According to HSE, CSi2SrTa2 (space group P4/mmm, no. 123) has an E_f of -0.48 eV atom⁻¹.

According to MS2, Nb2Zn (space group I4/mmm, no. 139) has an E_f of 0.02 eV atom⁻¹.

According to r²SCAN, C4Nb2TaV (space group Pmmm, no. 47) has an E_f of -0.64 eV atom⁻¹.

At the HSE level, RbSrMgIn (space group F-43m) (remark: doubtful: it includes the strain energy of another functional's geometry) shows an E_f of 0.09 eV atom⁻¹.

According to GGA-PBEsol, ZnPb5Se6 (space group C2/m) has an E_f of -0.49 eV atom⁻¹.

According to SevenNet-l3i5 (machine-learned potential), Hf2N6TaTi3 (space group R32, no. 155) has an E_f of -1.60 eV atom⁻¹.

At the AM05 level, Mo3Pt2Ta3 (space group R32, no. 155) shows an E_f of -0.32 eV atom⁻¹.

At the r²SCAN+rVV10 level, In3Ni2 (space group P-3m1, no. 164) shows an E_f of -0.23 eV atom⁻¹. When it is measured, the formation enthalpy is -104 kJ/mol (at 298 K).